Calculated properties

| Compound | Space group | Case | lab value | Theory | Remark | Result |
|---|---|---|---|---|---|---|
| trigonal PbSn₂SSe₂ | P3m1, no. 156 | - | - | DFT (PBEsol) | - | unit-cell edge length a 4.194 Å; unit cell dimension c 10.28 Å; theoretical density 6.729 g cm⁻³; mean nearest-neighbour distance 2.941 Å |
| cobalt blue (CoAl₂O₄) | - | in the CoFe₂O₄ lattice | unstrained CoAl2O4 (spinel, Fd-3m): ordered moment 2.4 μB (powder, for Co, 1.6 K, zero-field 59Co NMR with measured hyperfine coupling) | WC | - | highest spin magnetic moment among all atomic sites 2.551 Bohr magnetons |
| tetragonal MoB | - | uniaxial [110] strain of -1% | unstrained MoB (I41/amd): volume 10.23 Å³/atom (diffraction) | PET-MAD-S 1.6 (machine-learned potential) | - | atomic volume 10.2 Å³ per atom |
| orthorhombic BaCaNI | Pmm2, no. 25 | - | - | DFT (PBEsol) | without LO-TO splitting | highest optical phonon frequency at Γ 419 cm^-1 |
| SrHfO3 | P4/mbm | -3% biaxial strain in the (110) plane | - | PET-OMAD-S (machine-learned potential) | - | atomic volume 12.9 Å³ per atom |
| cubic ZnO | F4̄3m, no. 216 | uniaxial [111] strain of -1.5% | - | DFT (PBEsol) | - | wavenumber of the lowest-lying optical phonon at the Brillouin zone centre (negative if imaginary) 387.9 cm^-1 |
| orthorhombic NaAuO | Cmme, no. 67 | - | - | DFT (PBEsol) | - | wavenumber of the lowest-lying optical phonon at the Brillouin zone centre (negative if imaginary) 21.69 cm^-1 |
| B2 PdMg | - | - | - | DFT (PBEsol) | - | density of states within about 0.2 eV of the Fermi energy 0.453 states/eV per atom; mean Fermi speed 7.840 10⁵ m/s |
| hexagonal WSeS | P6̄m2, no. 187 | - | - | GFN1-xTB (tight binding) | - | atomic volume 17.9 Å³ per atom |
| LuTaO4 | P21 | - | LuTaO4 (phase not stated): density 9.75 g/cm³ | DFT (PBE) | - | theoretical density 9.731 g cm⁻³; mean nearest-neighbour distance 2.043 Å; unit-cell edge length a 5.164 Å; cell length b 5.196 Å; unit cell dimension c 5.401 Å; β angle of the conventional unit cell 98.58 degrees |
| LaZrNO2 | Pmma | - | - | MACE-MPA-0 (machine-learned potential) | - | wavenumber of the lowest-lying optical phonon at the Brillouin zone centre (negative if imaginary) -229.4 cm^-1 |
| rhombohedral Hf₂RuNiSi₂ | R3̄m, no. 166 | P = 3 GPa | - | DFT (PBE) | doubtful | density of states within about 0.2 eV of the Fermi energy 0.270 states/eV per atom |
| Ba2SrTi3O9 | P4/mmm | - | - | DFT (PBEsol) | - | me* 0.56 m_e |
| tetragonal LiScO₂ | I4₁/amd, no. 141 | - | - | r²SCAN0 | - | calculated Eg^dir 6.932 eV |
| tetragonal MgTe₃ | P4̄2₁m, no. 113 | -3% (001) biaxial strain, out-of-plane dimension fixed | - | revPBE | - | calculated Eg^dir 0.715 eV |
| tetragonal H₂O | P4₂nm, no. 102 | - | H2O (R-3): volume 8.45 Å³/atom (diffraction) | rev-vdW-DF2 | - | atomic volume 6.1 Å³ per atom |